| crystal | space group | theory | result | observed |
|---|---|---|---|---|
| BiThO3(IO3) | Pca21, no. 29 | DFT-r2SCAN | electronic part of the relative permittivity (ε_el) 5.07 | - |
| LuOAt | C2/m | DFT-r2SCAN | electronic part of the relative permittivity (ε_el) 4.66 | - |
| Ba2ZrSe4 | I4/mmm, no. 139 | DFT-r2SCAN | electronic part of the relative permittivity (ε_el) 7.65 | - |
| cadmium azide | R-3m, no. 166 | DFT-r2SCAN | electronic part of the relative permittivity (ε_el) 3.46; min ω_opt(Γ) -91 cm⁻¹; highest Γ-point phonon frequency including LO–TO splitting 2306 cm⁻¹ | - |
| YAc2ScO6 | R3, no. 146 | DFT-r2SCAN | electronic part of the relative permittivity (ε_el) 4.32; min ω_opt(Γ) 69 cm⁻¹; highest Γ-point phonon frequency including LO–TO splitting 660 cm⁻¹; average frequency ω_avg of the polar lattice vibrations 110 cm⁻¹ | - |
| PbBOF3 | P21 | DFT-r2SCAN | electronic part of the relative permittivity (ε_el) 3.12; min ω_opt(Γ) 30 cm⁻¹; highest Γ-point phonon frequency including LO–TO splitting 1255 cm⁻¹; average frequency ω_avg of the polar lattice vibrations 38 cm⁻¹ | - |
| RbNaMg2F6 | I4mm | DFT-PBEsol | electronic part of the relative permittivity (ε_el) 2.10; min ω_opt(Γ) -53 cm⁻¹; highest Γ-point phonon frequency including LO–TO splitting 548 cm⁻¹ | - |
| YScV2O8 | I-4m2, no. 119 | DFT-r2SCAN | electronic part of the relative permittivity (ε_el) 4.31; lowest optical phonon frequency 90 cm⁻¹; highest Γ-point phonon frequency including LO–TO splitting 977 cm⁻¹; 1/ε_∞ − 1/ε_0 0.170 | - |
| CoSiP3 | P21 | DFT-r2SCAN | electronic part of the relative permittivity (ε_el) 21.05; lowest optical phonon frequency 192 cm⁻¹; highest Γ-point phonon frequency including LO–TO splitting 533 cm⁻¹; greatest of the three principal refractive indices 4.70; average Born effective charge of Co -3.26 e | - |
| Ba(BH4)Br | R3m, no. 160 | DFT-r2SCAN | electronic part of the relative permittivity (ε_el) 3.05 | - |
| Rb2LiAlF6 | Fm-3m, no. 225 | DFT-r2SCAN | electronic part of the relative permittivity (ε_el) 2.11; min ω_opt(Γ) 117 cm⁻¹; highest Γ-point phonon frequency including LO–TO splitting 618 cm⁻¹; average frequency ω_avg of the polar lattice vibrations 158 cm⁻¹ | - |
| Li3TlCl6 | R3, no. 146 | DFT-r2SCAN | electronic part of the relative permittivity (ε_el) 3.47 | - |
| PbP2O7 | P212121, no. 19 | DFT-r2SCAN | electronic part of the relative permittivity (ε_el) 3.26; min ω_opt(Γ) -56 cm⁻¹; highest Γ-point phonon frequency including LO–TO splitting 1237 cm⁻¹ | - |
| VReO6 | I4, no. 79 | DFT-r2SCAN | electronic part of the relative permittivity (ε_el) 8.25; lowest optical phonon frequency -209 cm⁻¹; highest Γ-point phonon frequency including LO–TO splitting 1051 cm⁻¹; greatest of the three principal refractive indices 3.23; maximum principal-axis Born charge Z* for V 10.51 e | - |
| TlTaOI4 | C2/m, no. 12 | DFT-r2SCAN | electronic part of the relative permittivity (ε_el) 7.12 | - |
| trisodium phosphate | Cmcm, no. 63 | DFT-r2SCAN | electronic part of the relative permittivity (ε_el) 2.14 | - |
| CsNaHfF6 | F-43m, no. 216 | DFT-r2SCAN | electronic part of the relative permittivity (ε_el) 1.99; min ω_opt(Γ) 88 cm⁻¹; highest Γ-point phonon frequency including LO–TO splitting 583 cm⁻¹ | - |
| RbHClF | R3m, no. 160 | DFT-r2SCAN | electronic part of the relative permittivity (ε_el) 1.89; min ω_opt(Γ) 90 cm⁻¹; highest Γ-point phonon frequency including LO–TO splitting 2676 cm⁻¹; average frequency ω_avg of the polar lattice vibrations 104 cm⁻¹ | - |
| Ag5PS4Cl2 | Amm2, no. 38 | DFT-r2SCAN | electronic part of the relative permittivity (ε_el) 5.72; lowest optical phonon frequency 22 cm⁻¹; highest Γ-point phonon frequency including LO–TO splitting 525 cm⁻¹; vibrational frequency of silver moving in phase with its own copies 82 cm⁻¹ | - |
| Y2HfO5 | Cmcm | DFT-HSE06 | electronic part of the relative permittivity (ε_el) 3.37; min ω_opt(Γ) 75 cm⁻¹; highest Γ-point phonon frequency including LO–TO splitting 778 cm⁻¹ | - |
| CsInF4 | P4/mbm, no. 127 | DFT-r2SCAN | electronic part of the relative permittivity (ε_el) 2.24; min ω_opt(Γ) -37 cm⁻¹; highest Γ-point phonon frequency including LO–TO splitting 567 cm⁻¹ | - |
| RbBe2F5 | C2, no. 5 | DFT-r2SCAN | electronic part of the relative permittivity (ε_el) 1.78; min ω_opt(Γ) 51 cm⁻¹; highest Γ-point phonon frequency including LO–TO splitting 1043 cm⁻¹ | - |
| BiBr3 | C2/m | DFT-r2SCAN | electronic part of the relative permittivity (ε_el) 4.56 | - |
| CsNa2AsS4 | I-42m, no. 121 | DFT-r2SCAN | electronic part of the relative permittivity (ε_el) 3.59 | - |
| PbLuCuSe2S | Pnma | DFT-r2SCAN | electronic part of the relative permittivity (ε_el) 8.59; min ω_opt(Γ) 22 cm⁻¹; highest Γ-point phonon frequency including LO–TO splitting 278 cm⁻¹ | - |
| Pb2Si3O8 | I-43m, no. 217 | DFT-r2SCAN | electronic part of the relative permittivity (ε_el) 3.26; min ω_opt(Γ) 48 cm⁻¹; highest Γ-point phonon frequency including LO–TO splitting 1183 cm⁻¹ | - |
| CaNb2O6 | C2/m | DFT-PBE | electronic part of the relative permittivity (ε_el) 4.18; min ω_opt(Γ) 136 cm⁻¹; highest Γ-point phonon frequency including LO–TO splitting 867 cm⁻¹; total width of the hyperbolic bands 592 cm⁻¹ | - |
| SnP2S6 | C2, no. 5 | DFT-r2SCAN | electronic part of the relative permittivity (ε_el) 6.05 | SnP2S6 (R3): electronic permittivity = 6.645 (single crystal, in the basal plane, constant term A) |
| NaMoO3F | Pnma, no. 62 | DFT-HSE06 | electronic part of the relative permittivity (ε_el) 2.95; min ω_opt(Γ) 27 cm⁻¹; highest Γ-point phonon frequency including LO–TO splitting 1060 cm⁻¹ | - |
| Nd8Ti9O24S6 | C2/m, no. 12 | DFT-r2SCAN | electronic part of the relative permittivity (ε_el) 5.89; lowest optical phonon frequency -122 cm⁻¹; highest Γ-point phonon frequency including LO–TO splitting 950 cm⁻¹; maximum principal-axis Born charge Z* for Ti 9.36 e; greatest of the three principal refractive indices 2.45 | - |
| Rb3LuF6 | I4/mmm, no. 139 | DFT-r2SCAN | electronic part of the relative permittivity (ε_el) 1.93 | - |
| lithium metagermanate | Cc, no. 9 | DFT-r2SCAN | electronic part of the relative permittivity (ε_el) 2.87; min ω_opt(Γ) 140 cm⁻¹; highest Γ-point phonon frequency including LO–TO splitting 892 cm⁻¹; average frequency ω_avg of the polar lattice vibrations 319 cm⁻¹ | - |